Simulation summary

| crystal | symmetry | case | method | result |
|---|---|---|---|---|
| orthorhombic NdTiO2N | P212121 | - | HSE06+D3 | ΔHf -2.9 eV atom⁻¹ |
| triclinic LiPbCu15Zn7Sn8S32 | P1 | - | r²SCANh | ρ_calc 4.61 g/cm3; formation energy ΔEcp relative to the most competing phases 17 meV atom⁻¹ |
| cubic AgIrO3 | Fd-3m | - | r2SCAN | mean atomic volume 13 Å3/atom |
| SrCe(AsO4)2 | I-4m2 | - | r2SCAN | K0 114 GPa |
| orthorhombic PbLaS | Pmmn | neutral S monovacancy (V(S)) | r²SCAN+rVV10 | vacancy-induced change in total magnetic moment 0.00 μB |
| orthorhombic CaSi2Se5 | Cmce | - | HSEsol | calculated energy band gap 2.7 eV |
| PaTaC2 | Pnma | (111) surface | r2SCAN | work function Φ 3.4 eV |
| orthorhombic SrMgB2O5 | Pbca | - | a hybrid's calculation of manganese's light (HSE06 ΔSCF on r²SCAN+U's structure, scaled to measurement) | Mn²⁺ emission energy 2.02 eV |